DFT results

h-YInO3 / HSE06+D3 / volume: 13.6 Å³/atom; vs expt.: volume = 13.86 Å³/atom (diffraction)
Pt2Al3 (P-3m1) / r2SCAN+D4 / volume: 15.8 Å³/atom
CsCl-type ScAu / BEEF-vdW / volume: 20.1 Å³/atom; vs expt.: volume = 19.14 Å³/atom (diffraction)
antifluorite Na2Se (Fm-3m) / HSE06 / volume: 26.1 Å³/atom; vs expt.: volume = 26.31 Å³/atom (diffraction)
SrBi2O6 (P-31m) / revPBE / volume: 17.1 Å³/atom; vs expt.: volume = 15.77 Å³/atom (diffraction)
CsCl-type ErAu / MACE-MPA-0 (a learned potential that was trained on PBE), at its own relaxed structure and not DFT's / volume: 22.8 Å³/atom; vs expt.: volume = 21.94 Å³/atom (diffraction)
matlockite-type BaClF / AM05 / volume: 23.1 Å³/atom; vs expt.: volume = 23.25 Å³/atom (diffraction)
HgCl2 (Pnma) / optB88-vdW / volume: 27.5 Å³/atom; vs expt.: volume = 27.37 Å³/atom (diffraction)
Pd2In3 (P-3m1) / BLYP / volume: 22.5 Å³/atom
CaMn2O4 (Pbcm) / r2SCAN+rVV10 / volume: 10.7 Å³/atom; vs expt.: volume = 10.89 Å³/atom (293 K, diffraction)
cubic Laves phase HoIr2 / rev-vdW-DF2 / volume: 17.7 Å³/atom; vs expt.: volume = 17.60 Å³/atom (diffraction)
B-type Sm2O3 / BLYP / volume: 15.8 Å³/atom; vs expt.: volume = 14.97 Å³/atom (diffraction)
α-NbO2 / SCAN / volume: 11.7 Å³/atom; vs expt.: volume = 11.72 Å³/atom (diffraction)
olivine-type Mg2GeSe4 / BLYP / volume: 26.0 Å³/atom
A15 Mo3Al (Pm-3n) / LDA / volume: 14.6 Å³/atom
BeTe (F-43m) / GGA-PBE / volume: 22.7 Å³/atom
Lu5Sn3 (P63/mcm) / LDA / volume: 24.5 Å³/atom
stephanite (Ag5SbS4) / HSEsol / volume: 20.5 Å³/atom; vs expt.: volume = 21.06 Å³/atom (diffraction)
rock-salt UN / HSEsol / volume: 14.5 Å³/atom; vs expt.: volume = 14.62 Å³/atom (diffraction)
Bi12GeO20 (I23) / GGA-PBEsol / volume: 15.7 Å³/atom; vs expt.: volume = 15.82 Å³/atom (diffraction)
La3LuSe6 (Pnnm) / AM05 / volume: 26.4 Å³/atom; vs expt.: volume = 26.68 Å³/atom (193 K, diffraction)
C15 ZrV2 (Fd-3m) / GGA-PBEsol / volume: 15.9 Å³/atom; vs expt.: volume = 17.23 Å³/atom (diffraction)
åkermanite (Ca2MgSi2O7) / HSE06+D3 / volume: 12.4 Å³/atom; vs expt.: volume = 12.81 Å³/atom (297 K, diffraction)
Ti2InC (P63/mmc) / AM05 / volume: 14.6 Å³/atom
B2 ZrRu (Pm-3m) / r2SCANh / volume: 17.2 Å³/atom; vs expt.: volume = 17.16 Å³/atom (diffraction)
α-KHF2 (I4/mcm) / B3LYP / volume: 14.0 Å³/atom; vs expt.: volume = 13.68 Å³/atom (diffraction)
IrSe2 (Pnma) / r2SCAN+rVV10 / volume: 19.6 Å³/atom; vs expt.: volume = 19.35 Å³/atom (diffraction)
tetragonal RbH2PO4 / r2SCAN0 / volume: 12.8 Å³/atom; vs expt.: RbH2PO4 (Fdd2): volume = 13.04 Å³/atom (diffraction)
B20 CoSi (P213) / optB86b-vdW / volume: 10.8 Å³/atom
orthorhombic SrH2 / HSE06+D3 / volume: 14.0 Å³/atom; vs expt.: volume = 14.93 Å³/atom (293 K, diffraction)
chalcopyrite CuGaSe2 / HSE06+D3 / volume: 21.2 Å³/atom; vs expt.: volume = 21.76 Å³/atom (293 K, diffraction)
CsOH (Cmc21) / BEEF-vdW / volume: 23.0 Å³/atom